Calculated properties

Crystal  Symmetry  Method  Remark  Result  lab value
CsBiGeS4  P21/c  PBE  -  lattice constant a 6.744 Å; lattice constant b 7.028 Å; lattice constant c 19.663 Å; cell angle β 112.59 degrees  -
CsCl-type LuPd  No. 221  r²SCAN+D4  -  lattice constant a 3.408 Å  a = 3.415 Å (diffraction)
BiSeI  Pnma  PBE  it relaxed far from the starting structure  lattice constant a 8.806 Å; lattice constant b 4.252 Å; lattice constant c 12.190 Å  a = 8.697, b = 4.221, c = 10.574 Å (293 K, diffraction, on the paper's own axes)
Pb3BiV3O12  Cc  PBE0  -  lattice constant a 10.878 Å; lattice constant b 15.389 Å; lattice constant c 9.404 Å; cell angle β 125.32 degrees  -
Na3Li(SO4)2·6H2O  No. 161  BLYP  -  lattice constant a 8.627 Å; lattice constant c 30.920 Å  a = 8.44, c = 30.19 Å
AlB2-type MnB2  -  revPBE+D3  -  lattice constant a 2.974 Å; lattice constant c 2.889 Å  a = 3.007, c = 3.037 Å (AlB2 type)
hexagonal FeGe  P6/mmm  LAK  -  lattice constant a 5.089 Å; lattice constant c 4.258 Å  a = 4.997 Å (hexagonal)
TiAu2  No. 139  HSE06+D3  -  lattice constant a 3.361 Å; lattice constant c 8.525 Å  a = 3.419, c = 8.514 Å (C11b)
Ba2CuTeO6  No. 12  BEEF-vdW  it relaxed far from the starting structure  lattice constant a 10.780 Å; lattice constant b 5.747 Å; lattice constant c 10.277 Å; cell angle β 105.66 degrees  -
hexagonal Fe2P  -  MS2  -  lattice constant a 5.750 Å; lattice constant c 3.410 Å  a = 5.864, c = 3.456 Å (Fe2P type)
rock-salt CaS  -  revTPSS  -  lattice constant a 5.695 Å  a = 5.69 Å (cubic)
ilmenite NiTiO3  No. 148  AM05  -  lattice constant a 5.000 Å; lattice constant c 13.565 Å  a = 5.037, c = 13.803 Å (diffraction)
Li2ZnGe  No. 216  BEEF-vdW  -  lattice constant a 6.197 Å  a = 6.114 Å (diffraction)
B1 HfC  -  B3LYP  -  lattice constant a 4.679 Å  a = 4.648 Å (B1)
L12 FeNi3  -  optB86b-vdW  -  lattice constant a 3.514 Å  a = 3.54 Å (L1_2)
GdMnO3  Pnma  rVV10  -  lattice constant a 6.002 Å; lattice constant b 7.431 Å; lattice constant c 5.344 Å  a = 5.866, b = 7.431, c = 5.318 Å (diffraction, on the paper's own axes)
K2Mg(CO3)2  No. 166  r²SCAN  -  lattice constant a 5.147 Å; lattice constant c 17.174 Å  a = 5.155, c = 17.31 Å (298 K, synchrotron powder XRD)
Ca5(BO3)3F  No. 8  r²SCAN  -  lattice constant a 8.124 Å; lattice constant b 16.043 Å; lattice constant c 3.532 Å; cell angle β 100.75 degrees  a = 8.129, b = 16.051, c = 3.539 Å (diffraction structure determination, on the paper's own axes)
tetragonal Ta5Si3  -  OFR2  -  lattice constant a 6.505 Å; lattice constant c 11.814 Å  a = 6.516 Å (T2, tetragonal)
6H-B phase of Ba3NiSb2O9  -  PBE+D3  -  lattice constant a 5.815 Å; lattice constant c 14.403 Å  a = 5.837, c = 14.392 Å (diffraction)
TbMnO3  No. 62  r²SCAN+D3  -  lattice constant a 5.813 Å; lattice constant b 7.359 Å; lattice constant c 5.256 Å  a = 5.838 Å (295 K, neutron diffraction, on the paper's own axes)
K2AgIn3Se6  No. 15  PBE+D3  -  lattice constant a 11.663 Å; lattice constant b 11.665 Å; lattice constant c 21.352 Å; cell angle β 98.18 degrees  -
MnNb2O6  Pbcn  r²SCAN+D3  D3 may have made this false  lattice constant a 14.380 Å; lattice constant b 5.748 Å; lattice constant c 5.060 Å  a = 14.424, b = 5.761, c = 5.084 Å (diffraction, on the paper's own axes)
CsVO3  Pbcm  PBE  it relaxed far from the starting structure  lattice constant a 5.952 Å; lattice constant b 13.405 Å; lattice constant c 5.743 Å  a = 5.393, b = 12.249, c = 5.786 Å (diffraction, on the paper's own axes)